DFT results

Q: What does DD-PBE0 give for Mg6SeTe5 (R3)?
A: The theoretical direct band gap is 3.515 eV.

Q: What does PBEsol give for AgBS2 (P21)?
A: The theoretical direct band gap is 1.303 eV.

Task: estimate the r²SCANh result for Cd4ZnSeTe4 (R3m).
Answer: theoretical direct band gap 1.389 eV

Q: What does HSE06 give for Sr2CP2BrI (Cm)?
A: The theoretical direct band gap is 2.274 eV.

Q: What does M06-2X give for K5InO4 (P2/m)?
A: The theoretical direct band gap is 2.686 eV.

Task: estimate the SCAN0 result for LaFCl2 (C2/c) (on the lattice of TbFCl2).
Answer: theoretical direct band gap 7.495 eV

Task: estimate the HSE06 result for ZrSiC2 (Cm).
Answer: theoretical direct band gap 1.087 eV

Task: estimate the HSE06 result for BeZn3SeTe3 (R3m).
Answer: theoretical direct band gap 2.046 eV

Q: What does TASK give for tellurium (P3221)?
A: The theoretical direct band gap is 1.418 eV.
Experiment gives Te (hexagonal, P3121) a band gap of 0.34 eV.

Task: estimate the PBEsol result for Sr2InO3Cl (P4/nmm) (at the lattice parameters of Ba2InO3Cl).
Answer: theoretical direct band gap 2.626 eV

Task: estimate the DD-r²SCANH result for zincblende magnesium telluride (-2% biaxial strain parallel to (111)).
Answer: theoretical direct band gap 3.946 eV
Experiment gives unstrained MgTe (F-43m) a band gap of 3.5 eV (quoted in the Experimental column of Table 1).

Q: What does DD-PBE0 give for GaAlAs2 (Pmn21)?
A: The theoretical direct band gap is 1.659 eV.

Q: What does TPSSh give for NaTl2TaO4 (Cm)?
A: The theoretical direct band gap is 3.804 eV.

Q: What does HSE06+D3(BJ) give for 2H-tungsten disulfide (+1% axial strain in the [11-20] direction)?
A: The theoretical direct band gap is 2.204 eV.
When unstrained WS2 (P63/mmc) is measured, the smallest direct gap is 1.97 eV (spectroscopic ellipsometry).

Task: estimate the CAM-B3LYP result for In4GaN5 (R-3m).
Answer: theoretical direct band gap 4.238 eV
As measured, Ga0.2In0.8N (alloy, P63mc) has a band gap of 0.98 eV (film, 10 K, photoluminescence).

Task: estimate the r²SCAN+D3(BJ) result for Al4SeS3 (Cm) (at the lattice parameters of Ga4SeS3).
Answer: theoretical direct band gap 1.490 eV

Task: estimate the GW (G0W0@HSE06) result for InGa2BP4 (R3m) (-0.5% biaxial strain parallel to (0001)).
Answer: theoretical direct band gap 1.108 eV

Task: estimate the HSE06 result for SrAg2PbCl6 (R-3).
Answer: theoretical direct band gap 4.831 eV

Task: estimate the r²SCAN0 result for Cs2RbTlCl4 (I4/mmm) (+1% axial strain in the [001] direction).
Answer: theoretical direct band gap 5.970 eV, E(ε) − E(0) 0.311 meV atom⁻¹ and σ_uniaxial (tensile > 0) 0.342 GPa

Q: What does DD-r²SCANH give for CsRbAu2O4 (Amm2)?
A: The theoretical direct band gap is 5.387 eV.

Q: What does HSE12s give for MgZn4Se3Te2 (Cm)?
A: The theoretical direct band gap is 2.322 eV.

Q: What does LDA give for GaAl2P2As (Imm2)?
A: The theoretical direct band gap is 1.510 eV.

Task: estimate the evGW0@r²SCAN result for Pb2GeSe2Te (P3m1).
Answer: theoretical direct band gap 0.941 eV

Task: estimate the r2SCAN result for Sr3Ti2HfO9 (P-3m1).
Answer: theoretical direct band gap 2.908 eV